First-principles data

TiNbCN (P-1), neutral Ti vacancy, 32-atom cell by PBEsol -> density of states within about 0.4 eV of the Fermi level 0.316 states/eV per atom
B-tantalum(V) oxide, neutral O self-interstitial, simulation box of 28 atoms by r²SCANh -> theoretical widest gap near the Fermi level 4.178 eV, theoretical gap between filled and empty levels 4.178 eV [experiment: undoped Ta2O5 (phase not stated): band gap 4.2 eV (300 K)]
CoB (cobalt monoboride) (Pnma), (100) slab, thickness t = 5.1 Å by rVV10 (remark: doubtful: it includes the strain energy of another functional's geometry) -> surface energy 3.16 J/m²
ordered GaTe0.5Se0.5, 2D sheet by PBE+D3(BJ) (remark: doubtful) -> electron affinity 4.09 eV
CeAgCuGe2 (I-4m2), (100) slab, thickness t = 4.2 Å by PBEsol (remark: doubtful: it includes the strain energy of another functional's geometry) -> surface energy 1.30 J/m²
MgAg2 (Immm) by PET-OMAD-S (machine-learned potential) -> energy of formation -0.18 eV per atom
In3PAsSb (Cm), (010) slab, thickness t = 6.6 Å by HSE06 -> ionization potential 5.27 eV
Ga5N2P2As (R3m), Mg substituting for Ga (site 4 of 5), 20% Mg by TPSS -> density of states within about 0.4 eV of the Fermi level 0.147 states/eV per atom
4H-Ag (P63/mmc), Pt substituting for Ag (site 2 of 2), 25% Pt by LAK -> density of states within about 0.4 eV of the Fermi level 0.344 states/eV per atom
WGeSi (Cmcm), (010) slab, thickness t = 8.1 Å by PW91 (remark: doubtful: it includes the strain energy of another functional's geometry) -> surface energy 1.73 J/m²
Hf3C2N (Immm) by AM05 -> density of states within about 0.2 eV of the Fermi level 0.180 states/eV per atom
rocksalt manganese monoxide (Fm-3m), (001) slab, thickness t = 13.3 Å by PBE (remark: not the ground state) -> mean distance to the nearest neighbour 2.222 Å, distance between the film's outermost nuclei 11.24 Å, shortest distance between two atoms 2.218 Å
theta-aluminium oxide, (100) slab, thickness t = 5.8 Å by HSE06 -> theoretical smallest direct gap 6.004 eV [experiment: bulk Al2O3 (α (sapphire), R-3c): band gap 8.8 eV]
GeSnSiN4 (Pm) by SevenNet-l3i5+D3(BJ) (machine-learned potential) -> volume 13.2 Å³ per atom
Cd6Te5Se (P31m) by Stillinger-Weber (force field) -> bulk modulus 44 GPa
ReAg2Cl6 (R-3), neutral Ag vacancy defect, supercell size: 36 atoms, reference: pure elements by PET-OMat-S (machine-learned potential) (remark: not the ground state; doubtful: it includes the strain energy of another functional's geometry) -> defect formation energy 0.06 eV
beta-iron monoboride (Pnma) by PW91 -> density of states within about 0.2 eV of the Fermi level 0.818 states/eV per atom, spin polarisation near the Fermi level -75.07 %, largest spin moment on one atom 1.194 μB [experiment: ordered moment 1.1 μB (for Fe, 4 K, magnetisation)]
BaTe (barium monotelluride), (110)-oriented slab, ~10 Å thick, outermost Ba replaced by Ca by PW91 -> ionization potential 4.65 eV
GeSiO4 (C2221), (110) surface, 5.1 Å film by PBE -> electron affinity 4.33 eV
SrRuO3 (monostrontium ruthenate) (I4/mcm) by LDA -> density of states within about 0.4 eV of the Fermi level 0.726 states/eV per atom, spin polarisation near the Fermi level -7.51 %, largest spin moment on one atom 0.643 μB [experiment: SrRuO3 (Pnma): ordered moment 1.4 μB (for Ru, neutron powder diffraction)]
Hf2ZrSe3Te3 (Cm), 2D sheet, N = 2 layers by r²SCAN+rVV10 -> density of states within about 0.2 eV of the Fermi level 0.093 states/eV per atom
MoAg (P21/m), (010) slab, thickness t = 6.1 Å by r²SCAN+SOC (remark: doubtful: it includes the strain energy of another functional's geometry) -> surface energy 2.04 J/m²
2H-tin(IV) sulfide, 2D sheet, 1-layer slab by HSE06@PBE -> theoretical smallest direct gap 2.665 eV [experiment: bulk SnS2 (CdI2 type, P-3m1): smallest direct gap 2.88 eV (single crystal, forbidden direct transitions, optical absorption)]
ordered Hf0.75Ti0.25S0.25Se1.75 (Cm), 2D sheet, N = 2 layers by PBE+D3(BJ) (remark: doubtful) -> cleavage energy 0.52 J/m²
TiRuTe (F-43m), (110) slab, thickness t = 6.4 Å by WC (remark: doubtful: it includes the strain energy of another functional's geometry) -> surface energy 1.50 J/m²
zincblende tin monocarbide, (110) slab, H-terminated 5.3 Å slab by PBE0@PBE -> theoretical band gap 3.76 eV
ordered HfGe0.5Si0.5O4 (I-4) by PBEsol -> bulk modulus 241 GPa
TiNbAlC (P-3m1), W atom occupying a Ti lattice site, 1/8 substitution by PBEsol -> density of states within about 0.4 eV of the Fermi level 0.358 states/eV per atom
Ba2LaNbO6 (C2/m) by r2SCAN -> theoretical widest gap near the Fermi level 3.625 eV, theoretical gap between filled and empty levels 3.625 eV
Al2NP (P3m1) by PBEsol -> lattice constant a 3.459 Å, lattice constant c 5.767 Å
quartz (silicon dioxide) (P3221), (0001) slab, thickness t = 9.2 Å by PBE -> mean distance to the nearest neighbour 1.608 Å, distance between the film's outermost nuclei 8.462 Å, shortest distance between two atoms 1.533 Å
Si2CGe (P-4m2) by PBE -> density of states within about 0.2 eV of the Fermi level 0.109 states/eV per atom